DFT results

Task: estimate the SG4 result for ordered SrS₀.₅Te₀.₅ (P4/mmm, tetragonal) (keeping the Ba₂STe lattice).
Answer: calculated band gap 2.1 eV

Task: estimate the HSE result for tin(II) selenide (P3m1, trigonal) (-2.4% biaxial strain parallel to (0001)) (remark: doubtful).
Answer: calculated band gap 0.6 eV
In the lab, unstrained SnSe (orthorhombic layered (GeS type), Pnma) shows a band gap of 0.8 eV (single crystal, 300 K, optical reflectance).